Calculated properties

- K$_3$TaS$_4$ (No. 62): hybrid DFT (HSE06) computed least direct gap 3.73 eV
- LaYSe$_3$ (No. 62): hybrid DFT (HSE06) computed least direct gap 1.25 eV
- Sm(IO$_3$)$_3$ (No. 14): hybrid DFT (HSE06) (remark: 4f levels left out) computed least direct gap 5.04 eV
- Zn$_2$InPN$_4$ (No. 7): hybrid DFT (HSE06) computed least direct gap 3.07 eV, computed band gap with spin-orbit coupling 2.98 eV
- Sr3GaN3 (P63/m): hybrid DFT (HSE06) computed least direct gap 1.55 eV, computed band gap with spin-orbit coupling 1.45 eV, density 4.65 g/cm³, energy above competing phases -21 meV/atom; vs observed: density = 4.616 g/cm³ (hexagonal, 235 K, X-ray density)
- ordered CdTe$_{0.5}$S$_{0.5}$ (No. 26): hybrid DFT (HSE06) computed least direct gap 1.53 eV
- Li$_2$SrGeTe$_4$ (No. 121): hybrid DFT (HSE06) computed least direct gap 0.74 eV, computed band gap with spin-orbit coupling 0.74 eV
- Ba$_2$WO$_5$ (No. 62): hybrid DFT (HSE06) computed least direct gap 4.42 eV, density 7.28 g/cm³, energy above competing phases -21 meV/atom; vs observed: band gap = 3.9 eV (powder, UV-vis diffuse reflectance)
- Al(SH)S (Cmc21): hybrid DFT (HSE06) computed least direct gap 2.81 eV
- Bi$_8$IrSi$_7$O$_{28}$ (No. 1): hybrid DFT (HSE06) computed least direct gap 2.26 eV
- Sc$_3$InS$_6$ (No. 146): hybrid DFT (HSE06) computed least direct gap 2.83 eV
- CdAs2 (I4122): hybrid DFT (HSE06) computed least direct gap 1.50 eV, computed band gap with spin-orbit coupling 0.91 eV, density 5.70 g/cm³, energy above competing phases 6 meV/atom; vs observed: band gap = 1.0 eV (tetragonal), density = 5.8 g/cm³ (tetragonal)
- Li$_2$SrGeSe$_4$ (No. 121): HSE06+D3 computed least direct gap 2.13 eV, computed band gap with spin-orbit coupling 2.12 eV, density 4.49 g/cm³, energy above competing phases -44 meV/atom
- CdGa$_4$As$_4$S (No. 160): hybrid DFT (HSE06) computed least direct gap 1.24 eV, computed band gap with spin-orbit coupling 1.13 eV
- Ag$_2$MgGeO$_4$ (No. 7): hybrid DFT (HSE06) computed least direct gap 2.29 eV
- SrCuScTe3 (Cmcm): hybrid DFT (HSE06) computed least direct gap 1.22 eV, computed band gap with spin-orbit coupling 0.66 eV
- LiNbWO$_6$ (No. 146): DFT (r2SCAN) computed least direct gap 3.39 eV
- Pb2SiS4 (P21/c): hybrid DFT (HSE06) computed least direct gap 3.00 eV
- ScSbS$_3$ (No. 11): HSE06+D3 computed least direct gap 1.53 eV, computed band gap with spin-orbit coupling 1.14 eV, density 3.96 g/cm³, energy above competing phases 50 meV/atom
- Ga$_2$GeTe (No. 115): hybrid DFT (HSE06) computed least direct gap 1.17 eV
- Y2FeCrO6 (P21/c): r2SCANh computed least direct gap 2.56 eV, computed band gap with spin-orbit coupling 2.54 eV, density 5.75 g/cm³, energy above competing phases 7 meV/atom
- Ba$_4$AgAuO$_6$ (No. 63): hybrid DFT (HSE06) computed least direct gap 3.14 eV, computed band gap with spin-orbit coupling 3.08 eV
- Ba$_2$GdMoO$_6$ (No. 87): hybrid DFT (HSE06) computed least direct gap 1.41 eV
- ilmenite-type CuVO3 (R-3): hybrid DFT (HSE06) computed least direct gap 1.46 eV